Formula	Symmetry	Theory	Result	measured
BaSm₂Ti₄O₁₂	Pm	r²SCAN	unit cell dimension a 12.182 Å; b-axis length 7.621 Å; c-axis lattice parameter 22.492 Å; ∠(a, c) 90.38 °	-
Cs₂Ag₂TiS₄	P4₂/mcm	PBE0	unit cell dimension a 6.095 Å; c-axis lattice parameter 13.851 Å	a = 6.024, c = 13.566 Å (153 K, X-ray diffraction)
CrB-type YSi	Cmcm	PBE	unit cell dimension a 4.280 Å; b-axis length 10.563 Å; c-axis lattice parameter 3.839 Å	a = 4.251, b = 10.526, c = 3.826 Å (on the paper's own axes)
alamosite (PbSiO₃)	-	PBE0	unit cell dimension a 11.345 Å; b-axis length 7.106 Å; c-axis lattice parameter 13.112 Å; ∠(a, c) 119.87 °	a = 11.195, b = 7.037 Å (single crystal, single-crystal X-ray diffraction, on the paper's own axes)
YSi2	P6/mmm	PBE0	unit cell dimension a 4.037 Å; c-axis lattice parameter 3.994 Å	a = 3.83, c = 4.14 Å (diffraction)
SbSBr	Pnma	LDA	unit cell dimension a 7.999 Å; b-axis length 3.882 Å; c-axis lattice parameter 9.557 Å	a = 8.178, b = 3.934, c = 9.7 Å (diffraction, on the paper's own axes)
Ni3S2	R32	vdW-DF-cx	unit cell dimension a 5.667 Å; c-axis lattice parameter 7.010 Å	a = 5.746, c = 7.134 Å (heazelwoodite, rhombohedral)
chalcopyrite ZnGeP₂	I-42d	HSEsol	unit cell dimension a 5.424 Å; c-axis lattice parameter 10.655 Å	a = 5.465, c = 10.708 Å (chalcopyrite, single crystal)
beta-brass (CuZn)	-	revTPSS	unit cell dimension a 2.901 Å	a = 2.945 Å (CsCl type)
Ba4Cu3Ge20	Pm-3n	vdW-DF2	unit cell dimension a 11.206 Å	a = 10.676 Å (diffraction)
SbO₂	Pna2₁	PBE	unit cell dimension a 5.566 Å; b-axis length 4.911 Å; c-axis lattice parameter 11.969 Å	a = 5.434, b = 4.809, c = 11.779 Å (single crystal, single-crystal X-ray diffraction, on the paper's own axes)
Pr₃Ga₃Ge₂O₁₀S₃	P-62c	revPBE+D3	unit cell dimension a 10.123 Å; c-axis lattice parameter 7.397 Å	-